Crystal	Space group	Case	Theory	Result	experiment
Cs2KRbMg2Cd2Sb4	Fmm2, no. 42	+1.2% uniaxial strain along [100]	r2SCAN meta-GGA	computed smallest direct gap 0.646 eV	-
Ba3Be3As2PH3	R3	+2.4% biaxial strain in the (10-10) plane	DFT (PBEsol)	computed smallest direct gap 1.873 eV	-
CS2	P42/mnm, no. 136	-	LAK	computed smallest direct gap 3.428 eV	-
Ag3PSe4	Pmn21, no. 31	-	MS-B86bl	computed smallest direct gap 0.885 eV	-
MgSiO3	P21/c, no. 14	+1% biaxial strain in the (100) plane	r²SCAN+D3(BJ)	computed smallest direct gap 5.679 eV	unstrained MgSiO3 (enstatite, Pbca): band gap 8.8 eV (300 K, normal-incidence specular reflectance)
SrCaCu2As2	P-3m1, no. 164	-0.75% uniaxial strain along [0001]	HSE06 hybrid DFT	computed smallest direct gap 1.085 eV	-
RhPS	Pmn21, no. 31	-	revTPSS	computed smallest direct gap 1.046 eV	-
ilmenite-type ZnSnO3	-	-	DD-RSH-CAM	computed smallest direct gap 4.483 eV	band gap 3.7 eV (powder, optical absorption)
Mg5ZnSe3Te3	P3m1	-1.5% biaxial strain in the (11-20) plane	HSE06 hybrid DFT	computed smallest direct gap 2.529 eV; m_h* (harmonic average over directions) 0.399 m_0; ΔE vs. the undeformed cell 2.573 meV/atom; mean in-plane stress (negative in compression) -0.998 GPa	-
C18H14O2Se2	P-1, no. 2	-1.5% biaxial strain in the (001) plane	r²SCAN50	computed smallest direct gap 3.978 eV	-
AgC5N6H3	P21/c, no. 14	-1.2% uniaxial strain along [001]	HSE06 hybrid DFT	computed smallest direct gap 3.103 eV	-
M-Nb2O5	I4/mmm, no. 139	-	r²SCAN0	computed smallest direct gap 4.295 eV	Nb2O5 (orthorhombic, Pbam): band gap 3.5 eV
In2Sc3GaN6	Pm	-	HSE06 hybrid DFT	computed smallest direct gap 2.676 eV	-
Sn4PtS10	C2/m	-	mTASK	computed smallest direct gap 2.423 eV	-
Li2SnF6	P321, no. 150	+2% biaxial strain in the (10-10) plane, other dimensions held	HSE06 hybrid DFT	computed smallest direct gap 7.951 eV; ΔE vs. the undeformed cell 2.028 meV/atom; mean in-plane stress (negative in compression) 1.186 GPa	-
AgLiCdSiS4	I-4, no. 82	-	HSE06 hybrid DFT	computed smallest direct gap 3.154 eV; m_h* (harmonic average over directions) 1.086 m_0	-